AlB$_{3}$N$_{2}$As$_{2}$ (Pmm2, no. 25), at 6 gigapascals / rev-vdW-DF2 (remark: doubtful: the gap is so narrow that the bands may be inverted) / electron effective mass m* 0.41 m0
stishovite (SiO$_{2}$) / LAK / mean atomic volume 7.9 Å3/atom [experimental value: volume 7.76 Å³/atom (diffraction)]
PbZnSSe (P3m1), +0.75% uniaxial strain along [1-100] / vdW-DF2 (remark: doubtful: the gap is so narrow that the bands may be inverted) / electron effective mass m* 0.13 m0
barium zinc antimonide (Ba$_{2}$ZnSb$_{2}$) (Ibam, no. 72), under biaxial strain of -1% in the (001) plane / GGA-PBEsol / mean atomic volume 34.1 Å3/atom [experimental value: unstrained Ba2ZnSb2 (Ibam): volume 35.37 Å³/atom (200 K, diffraction)]
SnSiC$_{2}$ (P$\bar{6}$m2, no. 187) / rev-vdW-DF2 / mean atomic volume 17.7 Å3/atom
Ga$_{2}$Al$_{4}$As$_{3}$Sb$_{3}$ (Cm, no. 8), under biaxial strain of -0.75% in the (100) plane / GGA-PBEsol / lattice parameter a 18.25 angstrom / b 4.155 angstrom / lattice constant c 8.323 angstrom / ρ 4.524 g/cm3 / average nearest-neighbor distance ⟨d$_{NN}$⟩ 2.501 angstrom / shortest center-to-vertex distance in the Sb coordination polyhedron 2.599 angstrom
Sb4S3Te3 (C2/m), +2% biaxial strain in the (001) plane / LDA / mean atomic volume 28.6 Å3/atom
CuMgO₂ (P3m1, trigonal) / GGA-PBE / density of states within about 0.4 eV of the Fermi energy 0.559 states/eV per atom / spin polarization P close to the Fermi level -31.41 % / largest on-site spin moment 0.485 μ_B
monoclinic Ni$_{4}$B$_{3}$, under biaxial strain of -2% in the (100) plane / vdW-DF-C09 / mean atomic volume 8.2 Å3/atom [experimental value: unstrained Ni4B3 (C2/c): volume 8.52 Å³/atom (diffraction)]
In2GaAlO6 (R3) / PBE0@PBE / calculated E$_{g}$ 4.41 eV
LuScSi2Se7 (C2), at 8 GPa / GGA-PBEsol / electron effective mass m* 0.40 m0
K3Cl2Br (P-3m1), -2% biaxial strain in the (0001) plane / GGA-PBE (remark: without LO-TO splitting) / highest phonon wavenumber at q = 0 (without LO–TO splitting) 129 cm^-1
CuZnS2 (C2/m) / PBE+D3 (remark: doubtful: it includes the strain energy of another functional's geometry) / formation enthalpy -0.34 eV per atom
potassium sodium vanadium oxide (K$_{2}$NaV$_{6}$O$_{13}$) (C2/m, no. 12) / PBE+U / mean atomic volume 12.2 Å3/atom
SrCa2F6 (P-3m1) / PBE+D3(BJ) / hole effective mass m$_{h}$* harmonically averaged over directions 2.422 m0
cobalt nickel germanide (CoNiGe$_{4}$) (R$\bar{3}$m, no. 166), -0.5% strain applied along the [0001] axis / GGA-PBEsol / lattice parameter a 3.979 angstrom / lattice constant c 19.39 angstrom / ρ 7.650 g/cm3 / average nearest-neighbor distance ⟨d$_{NN}$⟩ 2.413 angstrom / shortest center-to-vertex distance in the Ni coordination polyhedron 2.444 angstrom / longest Ni–X distance (X = first-shell neighbor) 2.458 angstrom
zinc cadmium tin oxide (Zn$_{2}$Cd$_{3}$Sn$_{3}$O$_{8}$) (P4mm, no. 99) / PBE+D3(BJ) / mean atomic volume 16.1 Å3/atom
In2PAs (Cm) / GGA-PBE / formation enthalpy -0.23 eV per atom
barium strontium tin oxide (BaSr$_{2}$Sn$_{3}$O$_{6}$) (C2, no. 5), under biaxial strain of -2.4% in the (001) plane / GGA-PBE / calculated E$_{g}$ 0.23 eV
Sr2Ni7F18 (P-1) / PBE+U / mean atomic volume 12.2 Å3/atom
silver iron oxide (Ag$_{5}$FeO$_{4}$) (Aea2, no. 41) / r²SCAN / largest on-site spin moment 3.930 μ_B
K$_{2}$CdSe$_{2}$O$_{6}$ (R$\bar{3}$m, no. 166), same cell size and shape as Rb$_{2}$CdSe$_{2}$O$_{6}$ / GGA-PBEsol / average nearest-neighbor distance ⟨d$_{NN}$⟩ 1.994 angstrom / mean distance between the potassium site and the 9 closest atoms 3.034 angstrom
Al$_{2}$AsSb (P3m1, no. 156) / GGA-PBE (remark: without LO-TO splitting) / highest phonon wavenumber at q = 0 (without LO–TO splitting) 347 cm^-1
AlB2-type HfB$_{2}$ / GGA-PBE / mean atomic volume 10.0 Å3/atom [experimental value: volume 9.90 Å³/atom (diffraction)]
cubic perovskite AlBiO3 (Pm-3m) / GGA-PBE / Voigt-Reuss-Hill Poisson ratio ν$_{VRH}$ 0.246 / longitudinal sound speed in the polycrystalline material 6.298 km s⁻¹ / transverse sound velocity v$_{t}$ of the polycrystalline aggregate 3.656 km s⁻¹ / Debye temperature derived from elastic moduli 544.4 K
SbNbS$_{4}$ (Cmmm, no. 65) / LDA / mean atomic volume 22.0 Å3/atom
potassium nickel arsenide (K$_{2}$NiAs$_{2}$) (Cmcm, no. 63), +2.4% biaxial (100) strain at constant perpendicular cell length / LDA / average nearest-neighbor distance ⟨d$_{NN}$⟩ 2.689 angstrom / shortest center-to-vertex distance in the K coordination polyhedron 3.190 angstrom / longest K–X distance (X = first-shell neighbor) 4.051 angstrom
LuB$_{3}$O$_{6}$ (C2, no. 5) / HSE / calculated E$_{g}$ 6.69 eV
Ti$_{2}$SSe$_{3}$, freestanding sheet, same cell size and shape as Sn$_{2}$SSe$_{3}$ / RPBE / hole effective mass m$_{h}$* harmonically averaged over directions 0.250 m0
CdZn$_{3}$Se$_{2}$Te$_{2}$ (Pm, no. 6), under biaxial strain of -2.4% in the (001) plane / r²SCAN / energy difference ΔE with respect to the unstrained lattice 9.764 meV per atom / mean biaxial stress (tension positive) -2.310 GPa
gamma-TiCu, -0.75% strain applied along the [110] axis / r²SCAN / lattice parameter a 3.093 angstrom / lattice constant c 5.899 angstrom / ρ 6.558 g/cm3 / average nearest-neighbor distance ⟨d$_{NN}$⟩ 2.572 angstrom / shortest center-to-vertex distance in the Ti coordination polyhedron 2.619 angstrom / longest Ti–X distance (X = first-shell neighbor) 3.170 angstrom [experimental value: unstrained TiCu (γ, tetragonal, P4/nmm): a = 3.108, c = 5.887 Å; unstrained TiCu (amorphous): density 6.25 g/cm³]
Ta$_{2}$W$_{3}$CN$_{4}$ (Cm, no. 8) / GGA-PBEsol / formation enthalpy -0.75 eV per atom